Simulation summary

LuScO3 in P3m1 by PBEsol => atomic volume 11.8 Å³/atom
C<sub>2</sub>HfSi in R3m, at p = 9 GPa by PBE (remark: without LO-TO splitting) => ω<sub>max</sub>(Γ) 816 cm⁻¹
FeCo2Ge in Fm-3m, on the lattice of FeCo2In by PBE => magnetic moment per atom 1.49 Bohr magnetons per atom [experimental value: unstrained FeCo2Ge (full-Heusler, Fm-3m): saturation moment per atom = 1.385 μB]
BGeMn<sub>2</sub> in Pmn2<sub>1</sub> by LDA => D(E) averaged from about 0.2 eV below to about 0.2 eV above E<sub>F</sub> 0.874 states/eV per atom, near-E<sub>F</sub> spin polarization -4.87 %, largest atomic spin magnetic moment 1.547 μB